Formula & Symmetry & Case & measured & Theory & Volume [Å^3/atom] \\
\hline
Ti$_{2}$CoSb & P2$_{1}$/m, No. 11 & - & - & PET-OMat-S (machine-learned potential) & 17 \\
ZrTiGe$_{2}$O$_{8}$ & I$\bar{4}$m2, No. 119 & m/n superlattice, m = 1, n = 1 & - & r²SCAN & 11 \\
Cu$_{3}$K$_{2}$P$_{2}$Rb & R$\bar{3}$m, no. 166 & - & - & PET-OMat-S+D3(BJ) (machine-learned potential) & 23 \\
HfTiC & R$\bar{3}$m, No. 166 & m/n superlattice, m = 2, n = 2 & - & PBEsol & 15 \\
Fe$_{3}$Pt$_{4}$Ni & I4/mmm, No. 139 & - & - & MACE-MPA-0 (machine-learned potential) & 14 \\
trinickel carbide (Ni$_{3}$C) & R$\bar{3}$c, No. 167 & - & - & PET-OMat-S (machine-learned potential) & 10 \\
YSi$_{3}$ & Cmcm, No. 63 & - & - & MACE-MPA-0 (machine-learned potential) & 19 \\
YPtSi$_{2}$ & Cmcm, No. 63 & - & - & PET-OMAD-S (machine-learned potential) & 18 \\
SrAuAs & P6$_{3}$/mmc, No. 194 & - & - & optPBE-vdW & 26 \\
ordered Mo$_{0.5}$W$_{0.5}$Al$_{5}$ & P312, No. 149 & m/n superlattice, m = 1, n = 1 & - & EAM (force field) & 17 \\
Mg4CoCu3 & P4/mmm & - & - & LDA & 14 \\
CuNiAlB2 & Cmmm & 2 + 2 superlattice & - & PET-OMat-S (machine-learned potential) & 10 \\
PtZnO$_{2}$ & R$\bar{3}$m, No. 166 & - & - & PBEsol & 11 \\
Mo4IrRhCo2 & P4/nmm & 2 + 2 superlattice & - & PET-OMat-S (machine-learned potential) & 14 \\
Ti4Ni3Pt3 & Amm2 & 1 + 1 superlattice & - & MACE-MPA-0 (machine-learned potential) & 15 \\
L12 VIr$_{3}$ & - & - & volume = 13.83 Å³/atom (diffraction) & r²SCAN & 14 \\